Rb6Ta4S25 (C2/c): calculated and measured properties

Band gap. In the lab it is 2.35 eV (powder, diffuse reflectance). Calculations give 1.59 eV with r2SCAN+rVV10 and 2.37 eV with HSE06.

Volume. Experiment gives 26.71 Å³/atom (200 K, diffraction). Calculations give 26.66 Å³/atom with r2SCAN+rVV10.